| crystal | space group | case | functional | remark | result | experiment |
|---|---|---|---|---|---|---|
| Mg3 Rh3 Sn1 | R-3m | - | DFT-r2SCAN | - | crystallographic density Dx 6.98 g/cc; formation energy with respect to competing phases 7 meV/atom; cohesive energy 4.10 eV per atom; density of states at the Fermi energy 0.15 per eV per atom | - |
| Sn2TeS | P21/m | - | DFT-r2SCAN | - | theoretical bandgap 0.59 eV | - |
| B6 O18 Sc1 Sr6 Y1 | R-3 | - | Boltzmann equation in r²SCAN | - | wave-like tunneling fraction of the lattice thermal conductivity at 300 K from the Boltzmann transport equation with r2SCAN 26.88 %; ratio of κL in the most conductive direction to that in the least conductive at 300 K (Boltzmann transport, r²SCAN) 1.18; r2SCAN phonon thermal conductivity κph in the direction of poorest heat conduction at 300 K 1.50 W/m·K; mean relative phonon linewidth at 300 K (BTE, r2SCAN) 3.16 %; direction-averaged lattice contribution to the thermal conductivity at 300 K from Boltzmann transport theory at the r2SCAN level 1.59 W/m·K | - |
| As1 Rh1 | Pnma | - | DFT-r2SCAN | - | defect-free London length λL calculated with r2SCAN, including the spin-orbit correction if any 75 nm; coherence length ξ of the defect-free superconductor from r2SCAN, with any correction for spin-orbit interaction 703 nm; product λ⟨ω²⟩ of EPC constant and mean square phonon frequency 127.5 meV²; logarithmic average phonon frequency ω_log in r2SCAN, including any spin-orbit correction 15.3 meV | - |
| MnAl3 | I4/mmm | - | Meep, on r²SCAN+rVV10 | - | extinction ratio of the wire grid at 365 nm 35.6 dB; wire-grid transmittance T at λ = 365 nm 67 % | - |
| Ca2Cu6As5 | I4/mmm | - | PBEsol, harmonic | - | lowest non-acoustic phonon frequency at Γ using the PBEsol functional (negative values denote imaginary modes) -49 1/cm; ω_max(Γ) (PBEsol, no NAC) 221 1/cm; lowest cell-doubling zone-boundary phonon frequency from PBEsol (imaginary frequencies given as negative) -54 1/cm; PBEsol frequency of the most unstable phonon mode (negative, or 0 if no mode is unstable) -54 1/cm; PBEsol highest phonon frequency ω_max 233 1/cm | - |
| Sc5Pd4Si6 | Immm | - | DFT-PBEsol | - | square-wire resistivity ρ (w = 8 nm, T = 300 K) 46.2 micro-ohm cm | - |
| alpha-Sr2VO4 | I4/mmm | - | DFT-r2SCAN | - | incompressibility 148 GPa | bulk modulus 135 GPa (powder, Vinet fit) |
| MgBe2Te3 | Cmc21 | temperature: 300 | Boltzmann equation in r²SCAN+rVV10 | - | direction-averaged lattice contribution to the thermal conductivity at 300 K from Boltzmann transport theory at the r2SCAN level 16.99 W/m·K; r2SCAN BTE phonon thermal conductivity κph in the direction of poorest heat conduction at 300 K 15.38 W/m·K; ratio of κL in the most conductive direction to that in the least conductive at 300 K (Boltzmann transport, r²SCAN) 1.20; mean relative phonon linewidth at 300 K (BTE, r2SCAN) 0.51 %; wave-like tunneling fraction of the lattice thermal conductivity at 300 K from the Boltzmann transport equation with r2SCAN 0.45 % | - |
| O11 Se2 V2 | C2/c | - | the Bethe-Salpeter equation (on r²SCAN's bands, from G0W0's gap) | - | theoretical lowest dipole-allowed excitonic transition energy (using the G_0W_0 gap) 3.23 eV | - |
| Gd1 N1 O4 | P-42_1m | - | DFT-HSE06 | - | theoretical bandgap 5.22 eV | - |
| K1 S2 Sb1 | C2/c | (22-1) face | r²SCAN+rVV10 | - | specific surface energy 0.32 J/m2 | - |
| Cd4 Ge1 Se6 | Cc | - | DFT-r2SCAN | - | volume per atom 27.1 Å³/atom | volume 26.27 Å³/atom (293 K, diffraction) |
| Ag2 Ga1 In1 Te4 | I-4 | - | an optimally tuned hybrid (PBE-based, with a spin-orbit correction) | - | theoretical difference between the minimum direct gap and the fundamental gap with the optimally tuned hybrid functional 0.00 eV | - |
| O1 Ru1 Zr6 | P-1 | - | r²SCAN, for the best-conducting or the mean polarisation | above a zero of ε1 at 1.11 eV that is too damped to count | Epl of the lowest plasmon mode (best-conducting or average polarization) 16.71 eV | - |
| Al1 Cr1 Mg1 S4 | Imma | - | DFT-r2SCAN | - | ΔHf -1.32 eV per atom | - |